Simulation summary

Within HSE06 hybrid DFT, AlPt2 (#139) is found to have a calculated bandgap energy of 0.00 eV. Experimentally, In0.5Al0.5P (alloy, F-43m) has a smallest direct gap of 2.61 eV (film, 6e+17 carriers per cm³, p-type cladding layer in laser structure, photoreflectance). ordered In0.5Al0.5P (#160) (ε_biax = +3% in the (11-20) plane, all other strains zero) was studied in evGW0@r2SCAN, where its calculated bandgap energy equals 1.85 eV. As2Cr3O2Sr2 (#119) (P = 8 GPa) was studied in r2SCAN+rVV10, where its calculated bandgap energy equals 0.00 eV. As measured, unstrained CdO (Fm-3m) has an optical gap of 2.3 eV (direct). wurtzite CdO (P63mc) (+1.5% biaxial strain in the (10-10) plane) was studied in HISS, where its calculated bandgap energy equals 1.85 eV. ordered Ca2CuSb0.5As0.5Bi (#8) was studied in DFT-LDA, where its calculated bandgap energy equals 0.00 eV. Al3InN6Sc2 (#164) was studied in HSE06 hybrid DFT, where its calculated bandgap energy equals 2.40 eV. Within DFT (PBEsol), BeS2Zn (#26) is found to have a calculated bandgap energy of 3.12 eV. Within r2SCAN+D3(BJ), Nb4Ta3 (#139) (ε_biax = +1.5% in the (110) plane, all other strains zero) is found to have a calculated bandgap energy of 0.00 eV. Nb2WMo4 (R3m) was studied in LDA (VWN), where its calculated bandgap energy equals 0.00 eV. Within optB88-vdW, C2PtSc (#129) (at the lattice parameters of ScCoC2) is found to have a calculated bandgap energy of 0.00 eV. Within vdW-DF-cx, SrPtAl (P-62m) is found to have a calculated bandgap energy of 0.00 eV. Within HSE06 hybrid DFT, ordered Mg0.2Cd0.8Te (#160) (+2.25% [1-100] uniaxial strain) is found to have a calculated bandgap energy of 1.63 eV. AsKZn (#129) was studied in HSE06 hybrid DFT, where its calculated bandgap energy equals 0.81 eV. Y2Ag2TeSe3 (Cm) was studied in HSE06 hybrid DFT, where its calculated bandgap energy equals 1.56 eV. Within HSE06 hybrid DFT, Pb2MgS2Se (P-3m1) is found to have a calculated bandgap energy of 0.81 eV. Within evGW0@r2SCAN, SnSi3 (Pmmn) (-2.25% biaxial strain in the (010) plane, other dimensions held) is found to have a calculated bandgap energy of 0.70 eV. Within HISS+SOC, AgBaCdPd (#160) is found to have a calculated bandgap energy of 0.00 eV. In experiments on N3PZn2 (Cmc21), the optical gap is 3.7 eV (at an unstated temperature, by diffuse reflectance spectroscopy, on a powder). N3PZn2 (#36) (ε_biax = +2% in the (010) plane, all other strains zero) was studied in r2SCAN meta-GGA, where its calculated bandgap energy equals 2.81 eV. Within HSE06 hybrid DFT, InO6SnSrY (#146) is found to have a calculated bandgap energy of 3.99 eV. RhSnV (#216) (at the lattice parameters of TaRhSn) was studied in HLE17, where its calculated bandgap energy equals 0.42 eV. thortveitite-type Ca2As2O7 (C2/m) was studied in GW (G0W0 from HSE06), where its calculated bandgap energy equals 7.30 eV. In3GaS4 (R3m) (on the lattice of In3GaSe4) was studied in RS-DDH, where its calculated bandgap energy equals 1.51 eV. Ru2SiZr (#225) (-3% [001] uniaxial strain) was studied in LC-ωPBE, where its calculated bandgap energy equals 4.80 eV. Ti2HfBi (P4/mmm) (on the lattice of Ti2TaBi) was studied in DFT (PBEsol), where its calculated bandgap energy equals 0.00 eV.